First-principles data

| Formula | Symmetry | System | Functional | Remark | Theoretical smallest direct gap [eV] | lab value |
|---|---|---|---|---|---|---|
| HfGeO<sub>4</sub> | I-4m2, #119 | at a pressure of 6 GPa | PBEsol | - | 3.542 | - |
| Al<sub>2</sub>B<sub>3</sub>N<sub>3</sub>P<sub>2</sub> | Cm, #8 | at a pressure of 10 GPa | HSE03 | - | 2.090 | - |
| rutile SnO<sub>2</sub> | - | (001) biaxial strain, ε = +3.6% | HSE06@PBE | - | 2.386 | unstrained SnO2 (P42/mnm): band gap 3.5 eV (approximate) |
| K<sub>2</sub>Te<sub>3</sub> | Pnma, #62 | (001) biaxial strain, ε = +0.75% | HSE06 | doubtful: the k-points may have missed a band edge, or a crossing of bands | 1.587 | - |
| TiSnSr<sub>2</sub>O<sub>6</sub> | P4/mmm, #123 | - | HSEsol | - | 3.850 | - |
| NbYO<sub>4</sub> | Cmmm, #65 | - | HSE06 | - | 3.882 | NbYO4 (C2/c): band gap 4.1 eV |
| cubic K2SeBr6 | Fm-3m | - | HSE06@PBE | - | 2.799 | - |
| Au<sub>2</sub>S | Pn-3m, #224 | - | GW (G₀W₀@PBE) | - | 2.909 | - |
| K<sub>2</sub>As<sub>2</sub>SnS<sub>6</sub> | P-3, #147 | - | r2SCAN | - | 1.598 | - |
| PF<sub>4</sub>Cl | P4/nmm, #129 | - | HSE06@PBE | - | 4.291 | - |
| Ca<sub>5</sub>OS<sub>4</sub> | I4/mmm, #139 | - | SCAN | - | 2.609 | - |
| rock-salt KBr | Fm-3m, #225 | - | r2SCAN0 | - | 6.768 | band gap 7.5 eV (NaCl structure, approximate value) |
| NbBiSr<sub>2</sub>O<sub>6</sub> | Pmm2, #25 | - | HSE06@PBE | - | 3.271 | - |
| CdHg<sub>2</sub>SeTe<sub>2</sub> | I-4m2, #119 | - | HSE06 | - | 0.207 | - |
| ordered LiIn<sub>0.75</sub>Ga<sub>0.25</sub>Se<sub>2</sub> | R3m, #160 | - | HSE06@PBE | - | 0.935 | - |
| beta-Si<sub>3</sub>N<sub>4</sub> | P6<sub>3</sub>/m, #176 | - | GFN1-xTB (tight binding) | - | 5.209 | Si3N4 (Fd-3m): band gap 5.05 eV |